Pb3SnTi2O9 (Pm, monoclinic) was studied in PBEsol (remark: doubtful), where its hole mass (harmonic mean over directions) equals 0.567 m_e. Ba7Y3S2 (Cmmm, orthorhombic) was studied in MS-B86bl, where its density of states within about 0.4 eV of the Fermi level equals 1.592 states/eV per atom. Within PBEsol, wurtzite-stannite Cu2HgGeS4 (Pmn21) (+0.75% biaxial strain in the (010) plane) is found to have a volume of 19.8 Å³ per atom. Experimentally, unstrained Cu2HgGeS4 (I-42m) has a volume of 19.84 Å³/atom (diffraction). C7H10O5 (P21) (at 1.5 GPa) was studied in rVV10 (remark: doubtful: two programs disagree under rVV10), where its mean electron effective mass equals 3.93 electron masses. Within rev-vdW-DF2, BaZnSb2 (P4/nmm, tetragonal) (+2.4% biaxial strain in (001), no Poisson relaxation) is found to have a calculated band gap of 0.00 eV. LaY2Fe9 (R-3m, rhombohedral) was studied in SevenNet-l3i5 (machine-learned potential), where its shear modulus (Hill average) equals 28.80 GPa, its Young's modulus (Hill average) equals 78.75 GPa, its elastic constant C11 equals 140.1 GPa, its elastic constant C12 equals 81.16 GPa, its elastic constant C13 equals 74.17 GPa and its elastic constant C33 equals 150.0 GPa. Ga6AlBN4As4 (P1, triclinic) (+3% biaxial strain in (001), no Poisson relaxation) was studied in r2SCAN, where its mean distance to the nearest neighbour equals 2.007 Å, its shortest distance from Al to its first shell of neighbours equals 1.875 Å and its longest distance from Al to its first shell of neighbours equals 1.875 Å. Within PET-OMat-S (machine-learned potential), BaLaFeSnO6 (Pc) (remark: not the ground state) is found to have a volume of 13.7 Å³ per atom. magnesium orthostannate (Mg2SnO4) (C2/m, monoclinic) (uniaxial [100] strain of +1.5%, laterally clamped) was studied in rigid-ion Morse (force field), where its energy relative to the unstrained cell equals 1.519 meV/atom and its uniaxial stress, positive in tension equals 2.740 GPa. ZrHfCu (I4mm, tetragonal) was studied in PET-OMat-S (machine-learned potential), where its shear modulus (Hill average) equals 47.15 GPa, its Young's modulus (Hill average) equals 123.3 GPa, its energy relative to the P4/nmm structure equals -2.30 meV/atom, its Poisson's ratio (Hill average) equals 0.307, its longitudinal speed of sound in a polycrystal equals 4.184 km/s and its transverse speed of sound in a polycrystal equals 2.208 km/s. Within r2SCAN, Pb4GaTaO8 (Cmmm) (at 6 GPa) is found to have a longest distance from Pb to its first shell of neighbours of 2.752 Å and a change in volume of -3.850 %. Zr3TaC2 (Pm) was studied in HSE06 (remark: doubtful: it includes the strain energy of another functional's geometry), where its energy relative to the P-3m1 order equals -0.373 meV/atom. W3Mo2Ru3 (Pm, monoclinic) (P = 5 GPa) was studied in TM, where its calculated band gap equals 0.00 eV. Within PBEsol, Ti2Co3NiAl10 (Amm2) (-1.6% uniaxial strain along [010]) is found to have a density of states within about 0.4 eV of the Fermi level of 0.447 states/eV per atom, an energy relative to the unstrained cell of 2.754 meV/atom and a uniaxial stress, positive in tension of -4.276 GPa. Hf2O3 (C2/m) (-0.75% uniaxial strain along [010]) was studied in r2SCAN, where its density of states within about 0.2 eV of the Fermi level equals 0.308 states/eV per atom, its energy relative to the unstrained cell equals 0.360 meV/atom and its uniaxial stress, positive in tension equals -1.348 GPa. PuO2 (I41/amd) was studied in PBEsol, where its net magnetic moment equals 1.33 μB per atom. Within HSE06, ScGeNO2 (Imma, orthorhombic) (constrained to the ScTiNO2 lattice) is found to have a calculated smallest direct gap of 1.998 eV and a median energy of the optical transitions of 7.904 eV. InBi (P63/mmc) was studied in vdW-DF-C09, where its calculated band gap equals 0.00 eV. CoIn2Si2 (C2/m) was studied in r2SCAN, where its density equals 6.604 g/cm³, its mean distance to the nearest neighbour equals 2.485 Å, its lattice constant a equals 10.10 Å, its lattice constant b equals 3.671 Å, its lattice constant c equals 9.723 Å and its β of the conventional cell equals 105.9 °. Within r2SCAN+rVV10, SnZn2SeS2 (C2/m, monoclinic) is found to have a volume of 21.7 Å³ per atom. Cu2HfSSe2 (C2/m, monoclinic) (-1.2% uniaxial deformation along [010]) was studied in BEEF-vdW, where its volume equals 20.9 Å³ per atom. BaRhRuSn2 (P4/nmm, tetragonal) was studied in r2SCAN, where its volume equals 23.4 Å³ per atom. ordered TiGa0.5Al1.5 (R-3m, rhombohedral) was studied in PBEsol, where its volume equals 15.5 Å³ per atom. Within r2SCAN, Sr3Zn4Si2 (C2/m, monoclinic) (+2.25% biaxial strain in (001), no Poisson relaxation) is found to have a mean distance to the nearest neighbour of 2.773 Å, a shortest distance from Sr to its first shell of neighbours of 3.297 Å and a longest distance from Sr to its first shell of neighbours of 3.491 Å.